DFT results

Q: What does PET-OMat-S (machine-learned potential) give for Co3MoSi5 in P3m1?
A: The B0 is 159 GPa.

Q: What does HSE06+D3(BJ) give for C12H12Cl4AuN2 in P-1 (under 2 GPa)?
A: The mean density of states in a window of roughly ±0.4 eV centred on EF is 0.080 states/eV per atom.

Q: What does WC give for CuGaPd2 in P4/mmm?
A: The mean density of states in a window of roughly ±0.2 eV centred on EF is 0.185 states/eV per atom and the ⟨vF⟩ is 6.064 10⁵ m/s.

Task: estimate the DFT-r2SCAN result for NTa in P63/mmc.
Answer: calculated band gap Eg 0.00 eV
Experiment gives NTa (ε, hexagonal, P-62m) a band gap of 0 eV (a metal, no gap).

Task: estimate the DFT-PBEsol result for ZrSi2 in P6422 (on the lattice of TaSi2).
Answer: mean density of states in a window of roughly ±0.2 eV centred on EF 0.432 states/eV per atom, isotropic shear modulus μ (Hill approximation) 124.6 GPa, Young's modulus (Voigt–Reuss–Hill average) 316.4 GPa, elastic stiffness constant C11 407.5 GPa, elastic stiffness constant C12 136.4 GPa and elastic stiffness constant C13 102.8 GPa
Measurements on unstrained ZrSi2 (orthorhombic, Cmcm) find a Young's modulus of 234.8 GPa.

Task: estimate the DFT-r2SCAN result for Al2Cu2Se6Zn in P1.
Answer: D_calc 4.753 g/cc, average nearest-neighbor distance 2.374 angstrom, cell parameter a 6.728 angstrom, b lattice parameter 6.729 angstrom, unit-cell edge length c 7.451 angstrom and d_avg (Se site to first-shell neighbours) 2.404 angstrom

Task: estimate the rigid-ion Morse (force field) result for Zn2Zr3O8 in C2/m.
Answer: min. optical phonon freq. at Γ (imag. as negative) 99.90 cm^-1

Task: estimate the BEEF-vdW result for CuRu3Ti4 in Fmmm (remark: doubtful: it includes the strain energy of another functional's geometry).
Answer: energy per atom referenced to the Pmmm atomic arrangement 5.362 meV per atom

Q: What does DFT-r2SCAN give for FeNi3 in I4/mmm?
A: The aggregate shear-wave velocity VS is 3.330 km/s and the θD from elastic constants is 500.2 K.
Experimentally, FeNi3 (phase not stated) has a Debye temperature of 400 K (calorimetric, approximate value, specific heat).

Task: estimate the SOGGA11 result for MnNiSi in P63/mmc.
Answer: magnetization M 0.83 Bohr magnetons per atom
Measurements on MnNiSi (Pnma) find a saturation moment per atom of 0.8733 μB (saturation magnetization).

Task: estimate the DFT-r2SCAN result for C6H2B2Cl2O4 in P-1 (remark: doubtful).
Answer: me* 2.50 m_0

Task: estimate the GFN1-xTB (tight binding) result for Mo2S8TaW in Cm (-2.4% biaxial strain parallel to (100)).
Answer: mean density of states in a window of roughly ±0.4 eV centred on EF 0.363 states/eV per atom, strain energy per atom 13.25 meV per atom and average in-plane stress (tensile positive) -5.452 GPa

Task: estimate the DFT-r2SCAN result for Ge5HfRh10 in Pm.
Answer: calculated band gap Eg 0.00 eV

Q: What does DFT-r2SCAN give for Al4As3Ga2P3 in Pm?
A: The me* is 0.34 m_0.

Q: What does DFT-r2SCAN give for AuPt2Sn4 in R-3m?
A: The atomic volume is 22.1 Å³/atom.

Task: estimate the DFT-HSE06 result for Ir3Pb2Sc2 in R3m.
Answer: mean density of states in a window of roughly ±0.2 eV centred on EF 0.256 states/eV per atom